First-principles data

## SrPtTeO6 (P312), -4.5% biaxial strain in the (0001) plane, other dimensions held
r2SCAN results
low-frequency dielectric constant: 7.9

## Au3Ag2Sn intermetallic (No. 155)
PBEsol results
ρ(300 K): 14.0 uOhm cm

## TiVGe (titanium vanadium germanide) (No. 129)
SG4 results
ΔH_f: -0.67 eV per atom

## Ir2AuZn3 intermetallic (No. 65)
PBEsol results
lowest ω_opt(Γ) (< 0 if imaginary): 63.63 cm⁻¹

## Si3C (Imm2), -1.5% biaxial strain in the (001) plane
Tersoff (force field) results
E(ε) − E(0): 6.309 meV/atom
average in-plane stress (σ_xx + σ_yy)/2 (tensile > 0): -4.715 GPa

## TaW3V4Ge4 (tantalum tungsten vanadium germanide) (No. 107)
PBEsol results
DOS within ~0.4 eV of E_F: 0.702 states/eV per atom
frequency of the highest optical mode at Γ in the computed cell: 338.9 cm⁻¹

## wurtzite InP (No. 186), +1.5% uniaxial strain along [1-100]
PBEsol+D3 results
cell volume per atom: 25.6 Å3/atom
measured: unstrained InP (F-43m): volume 25.27 Å³/atom (diffraction)

## WPt2 intermetallic (No. 139)
LDA results
cell volume per atom: 15.0 Å3/atom

## Cu2GeHgS2Te2 (No. 5)
r2SCAN results
cell volume per atom: 24.0 Å3/atom

## CLu8Si5 (No. 82), on the lattice of Sc8Si5C
MS-PBEl results
DOS within ~0.4 eV of E_F: 0.331 states/eV per atom

## AlN3PSb3 (No. 156), on the lattice of In3AlN3P
HSE06 results
calculated bandgap energy: 0.00 eV

## Nb3C2 (niobium carbide) (No. 12)
r2SCAN results
cell volume per atom: 13.1 Å3/atom

## TaV2W3C3 (tantalum vanadium tungsten carbide) (No. 156)
PET-OMat-S (machine-learned potential) results
remark: without LO-TO splitting
highest optical phonon frequency at Γ: 657 cm⁻¹

## AlB2-type BaGa2
HSE06 results
remark: doubtful: it includes the strain energy of another functional's geometry
ΔH_f: -0.52 eV per atom

## CN2V6 (No. 149)
HSE12 results
calculated bandgap energy: 0.00 eV

## CuPtF6 (copper platinum fluoride) (No. 148), +1% uniaxial strain along [0001]
r2SCAN results
net spin moment: 0.12 μB per atom

## AgC3Cu2N3S3 (No. 8)
PET-OMAD-S (machine-learned potential) results
cell volume per atom: 18.1 Å3/atom

## AgCo7 intermetallic (No. 123)
SevenNet-l3i5 (machine-learned potential) results
remark: without LO-TO splitting
highest optical phonon frequency at Γ: 286 cm⁻¹

## Al3NiPt4 (I4/mmm)
PBEsol+DMFT results
maximum dynamically screened moment of a d shell in the paramagnetic state: 0.202 Bohr magnetons
largest unscreened (instantaneous) d-shell local moment: 1.012 Bohr magnetons
effective mass enhancement: 1.347

## BaIr2Ru intermetallic (No. 160)
MACE-MPA-0 (machine-learned potential) results
arithmetic mean of the Voigt and Reuss shear moduli: 32.96 GPa
Hill-averaged Young's modulus: 86.96 GPa
C11: 209.2 GPa
C12: 109.7 GPa
C13: 16.73 GPa
C33: 102.9 GPa

## Hf2ZnGa3 intermetallic (No. 166)
PET-MAD-S 1.6 (machine-learned potential) results
C44: 80.69 GPa
Hill-averaged Poisson ratio: 0.210
longitudinal acoustic velocity (polycrystalline average): 4.501 km/s
transverse sound velocity v_t of the polycrystalline aggregate: 2.728 km/s
Debye temperature from elastic wave velocities: 353.3 K

## Ge4O9Sn (No. 5)
AK13 results
orientationally averaged electronic relative permittivity ε_r,∞: 3.474
n_avg (long-wavelength limit, mean over directions): 1.864

## SrAl2H2 (strontium aluminum hydride) (No. 164)
PBEsol results
D_calc: 2.979 g/cm3
mean NN distance: 1.909 Å
length of lattice vector a: 4.508 Å
c lattice constant: 4.549 Å
mean first-shell distance at the Al site: 1.729 Å
measured: a = 4.525, c = 4.721 Å (diffraction)

## SrSb (strontium antimonide) (No. 71)
vdW-DF3-opt2 results
cell volume per atom: 38.6 Å3/atom